First-principles data

- Cs3AuSn4 in Pmmn, orthorhombic, start: r²SCAN: GW (G0W0@r2SCAN) calculated energy gap 1.26 eV
- Mg3SeS2 in P-3m1, trigonal: the RPA on formation and cohesion (on r2SCAN's orbitals) compound formation energy from RPA total energies -1.67 eV/atom, cohesive energy in the random-phase approximation 3.66 eV/atom
- BiMo2O7(O3) in P2_1/m, monoclinic, (2 0 -1) surface: r2SCAN+rVV10 γ_surf 0.31 J m⁻²
- Ba4Ga2O7 in P2_1/c, monoclinic: HSE06 hybrid DFT calculated minimum direct band gap 5.19 eV
- F in Cmce, orthorhombic: HSE06 hybrid DFT calculated energy gap 6.17 eV
- Gd2Mo2O7 in I4_1/a, tetragonal: r2SCAN+U shear modulus 90 GPa, Young's modulus 234 GPa
- (1 1 0)-oriented FeAl surface in P4/mmm, tetragonal: r2SCAN meta-GGA E_vac − EF 4.52 eV
- TeSe in P3_121, trigonal: r2SCAN+rVV10 shear modulus 13 GPa, Young's modulus 34 GPa
- HoMoB4 in Pbam, orthorhombic: r2SCAN meta-GGA shear modulus 202 GPa, Young's modulus 467 GPa
- AgMgGaSe3 in Cc: HSE06 hybrid DFT calculated minimum direct band gap 2.14 eV
- NaMn3Te6 in P-3m1, trigonal: r2SCAN+rVV10 E_form -0.52 eV/atom
- Na2SO4-II: r2SCAN meta-GGA calculated density 2.73 g/cc, signed distance to the hull of all other phases (positive above) 6 meV per atom, E_coh 4.32 eV/atom [measured: Na2SO4 (Fddd): cohesive energy 2877.2 kJ/mol (enthalpy of atomisation at 298.15 K); Na2SO4 (thenardite, Fddd): density 2.698 g/cm³]
- K2AsS3 in C2/m, monoclinic: HSE06 hybrid DFT calculated energy gap 2.98 eV
- SrCaMgSi2O7 in P2_1, monoclinic: r2SCAN meta-GGA magnetization M 0.00 Bohr magnetons per atom
- Zn5Se4S in R3m: HSE06 hybrid DFT calculated energy gap 2.37 eV [measured: ZnS0.2Se0.8 (P63mc): band gap 2.84 eV (nanostructure, UV-vis absorption edge)]
- pyrite-type NiS2: r2SCAN meta-GGA magnetization M 0.00 Bohr magnetons per atom